{"compound": "wurtzite ZnTe(10-10) slab", "space_group": "P63mc", "system": "14.8 Å thick", "method": "HSE06@PBE", "E_vac − E_CBM [eV]": 3.13, "measured": "ZnTe (cubic, F-43m): electron affinity = 3.5 eV"}
{"compound": "2H-WS2", "space_group": "P63/mmc", "system": "ultrathin sheet, N = 3 layers", "method": "r2SCAN+rVV10", "E_vac − E_CBM [eV]": 4.08, "measured": "WS2 (R3m): electron affinity = 3.62 eV (film, 1 layer, inverse photoemission with UPS)"}
{"compound": "monoclinic InGaO3(001) slab", "system": "17.7 Å thick", "method": "DFT-PBE", "E_vac − E_CBM [eV]": 5.93}
{"compound": "monoclinic GaTe", "space_group": "C2/m", "system": "sheet, 2 layers", "method": "PBE0@PBE", "E_vac − E_CBM [eV]": 3.11}